compound; symmetry; system; functional; calculated band-gap energy [eV]; expt.
GaAgSSe; I2₁2₁2₁, No. 24; same cell size and shape as AgInSSe; PBEsol; 0.27; GaAgSSe (alloy, I-42d): band gap 2.33 eV (nanostructure, UV-vis absorption edge extrapolation)
B2 HfNi; Pm-3m; -; HSE06; 0.00; -
RbK₃SeTe; R3m, No. 160; -; HSE06; 2.78; -
RuNb₁₁; Immm, No. 71; -; r²SCAN+rVV10; 0.00; -
YLaAl4; F-43m; on the lattice of YScAl4; PBEsol+SOC; 0.00; -
Pt₄S₂Se₅Te; P3m1, No. 156; -; r²SCAN+D3(BJ); 0.00; -
Cd₄Be₂SeTe₅; P3m1, No. 156; -; r²SCAN; 1.10; -
NbYSe₄; C2/c, No. 15; -; HSE06; 0.30; -
TaNiP₂; P6₃/mmc, No. 194; -; HISS; 0.00; -
Ti₂S; P6₃/mmc, No. 194; -; HSEsol; 0.00; Ti2S (Pnnm): band gap 0 eV (metallic, no gap)
BaB₂SiS₆; P1, No. 1; -; M05-2X; 6.14; -
ordered In₀.₂₅Al₀.₇₅P; P4̄3m, No. 215; -; BEEF-vdW; 1.97; -
In₂ZnTi₂Zr; I4/mmm, No. 139; -; HSE03; 0.00; -
NbLuO₄; P2/c, No. 13; -; MS-B86bl; 3.65; -
B₂NP; P4̄m2, No. 115; uniaxially strained by -1% along [001]; HSE03; 1.11; -
W₅ZrN₆; P3̄m1, No. 164; -; MN15-L; 0.00; -